| Crystal | Symmetry | System | Theory | Remark | Result | measured |
|---|---|---|---|---|---|---|
| Cu₂HOI | Pnma | - | DFT (PBEsol) | without LO-TO splitting | highest zone-center phonon frequency 3484 cm⁻¹ | - |
| TaSiAs | P4/nmm | - | DFT (LDA) | - | density of states within about 0.2 eV of the Fermi level 0.247 states/eV per atom | - |
| ThO₂ (thorium dioxide) | Fm3̄m | - | PBEsol+D3(BJ)-ATM | - | calculated band gap 4.42 eV | band gap 5.4 eV (fluorite (cubic), single crystal, spectroscopic ellipsometry) |
| barium-I | - | - | revPBE | - | bulk modulus 7 GPa | bulk modulus 10.3 GPa (bcc) |
| AlInGa₃N₅ | Cm | - | PET-OMAD-S+D3(BJ) (machine-learned potential) | - | lowest optical phonon at the zone centre (negative if imaginary) 93.71 cm⁻¹ | - |
| ScP (scandium phosphide) | P6₃/mmc | - | MACE-MPA-0 (machine-learned potential) | - | volume 19.1 Å³ per atom | ScP (Fm-3m): volume 18.74 Å³/atom (diffraction) |
| AsGa₂AlN₄ | Pm | - | DFT (LDA) | - | calculated band gap 0.32 eV | - |
| LuRe6Sn6 | P6/mmm | - | DFT (PBEsol) | - | volume 18.4 Å³ per atom | - |
| spinel-type AlFe₂O₄ | - | - | DFT (PBEsol) | - | volume 10.1 Å³ per atom | - |
| cubic titanium disulfide | Fd3̄m | - | hybrid DFT (HSE06) | - | calculated band gap 0.22 eV | TiS2 (CdI2 type, P-3m1): band gap 0.3 eV (single crystal) |
| SnHfSe₄ | Imma | - | DFT (r2SCAN) | - | volume 26.9 Å³ per atom | - |
| TiTa₃C₄ | Pmmm | +3% uniaxial strain along [010] | DFT (LDA) | doubtful: the k-mesh, or the interpolation on it, may be too coarse | density of states within about 0.2 eV of the Fermi level 0.341 states/eV per atom | - |
| AgGeVO5 | C2/c | - | DFT (r2SCAN) | - | net magnetic moment 0.00 μB per atom | - |
| VInPb₂O₆ | Pmm2 | - | rev-vdW-DF2 | - | lattice constant a 3.785 Å; lattice constant b 7.612 Å; lattice constant c 5.106 Å; density 7.632 g/cm³; mean distance to the nearest neighbour 1.979 Å; shortest distance from O to its first shell of neighbours 1.657 Å | - |
| Sc2Se3 | R-3m | - | DFT (LDA) | - | elastic constant C13 13.73 GPa; elastic constant C33 50.23 GPa; elastic constant C44 11.51 GPa; Poisson's ratio (Hill average) 0.251 | - |
| InAu₂ | P6₃/mmc | - | DFT (r2SCAN) | - | density of states within about 0.2 eV of the Fermi level 0.250 states/eV per atom | - |
| AgMo₂KC₂ | P6̄m2 | +1.5% uniaxial strain along [0001] | RPBE | - | volume 16.4 Å³ per atom | - |
| InGa2N3 | Imm2 | - | DFT (PBE) | - | volume 13.1 Å³ per atom | - |
| OI-hafnium oxide | - | -0.8% biaxial strain in the (100) plane | DFT (PBEsol) | - | energy relative to the unstrained cell 1.427 meV/atom; mean in-plane stress, positive in tension -2.180 GPa | - |
| AuNaC₂N₂ | R3̄ | -0.5% biaxial strain in the (0001) plane | DFT (r2SCAN) | - | lattice constant a 6.444 Å; lattice constant c 25.63 Å; density 4.411 g/cm³; mean distance to the nearest neighbour 1.523 Å; shortest distance from C to its first shell of neighbours 1.168 Å; longest distance from C to its first shell of neighbours 1.168 Å | - |
| Sn₃HfO₈ | Fmm2 | at 3 GPa | SCAN | - | calculated band gap 3.31 eV | - |
| ordered Hf₀.₇₅Ti₀.₂₅S₂ | - | nanosheet | DFT (PBEsol) | - | lattice constant a 3.548 Å; lattice constant b 12.26 Å; mean distance to the nearest neighbour 2.479 Å; height between the outermost atoms 2.956 Å; shortest distance from Hf to its first shell of neighbours 2.501 Å; longest distance from Hf to its first shell of neighbours 2.540 Å | - |
| Be2GaN2Cl | P-6m2 | - | DFT (PBE) | doubtful | mean electronic relative permittivity 6.031; long-wavelength refractive index (mean over directions) 2.456 | - |
| Zn₃AuMn₄ | P4/mmm | +1% uniaxial strain along [100] | DFT (PBEsol) | - | net magnetic moment 1.73 μB per atom | - |
| TiNbHf₂O₈ | P4̄2m | - | DFT (PBE) | doubtful: it includes the strain energy of another functional's geometry | formation energy -3.21 eV per atom | - |
| Li2BiNbO6 | R3 | - | DFT (PBEsol) | - | formation energy -1.97 eV per atom | - |
| TiPtSe4 | P21/m | on the lattice of SnPtSe4 | rev-vdW-DF2 | - | calculated band gap 0.00 eV | - |
| AlYIn₂N₄ | P3m1 | - | SevenNet-0 (machine-learned potential) | - | bulk modulus 118 GPa | - |
| spinel tin nitride | Fd3̄m | - | DFT (PBE) | - | calculated smallest direct gap 0.245 eV | band gap 1.55 eV (γ, spinel) |
| ordered SnS₀.₅Se₁.₅ | P3m1 | - | DFT (LDA) | - | bulk modulus 39 GPa | - |
| CsTiOSe | Pmm2 | on the lattice of RbTiOSe | DFT (r2SCAN) | - | density of states within about 0.2 eV of the Fermi level 0.155 states/eV per atom; mean Fermi velocity 1.620 10⁵ m/s; spin polarisation near the Fermi level 88.13 %; largest spin moment on one atom 0.824 μB | - |
| LaFe2Si2 | I4/mmm | - | DFT (PBE) | - | lattice constant a 4.062 Å; lattice constant c 9.950 Å; density 6.206 g/cm³; mean distance to the nearest neighbour 2.474 Å | a = 4.059, c = 10.163 Å (powder X-ray diffraction) |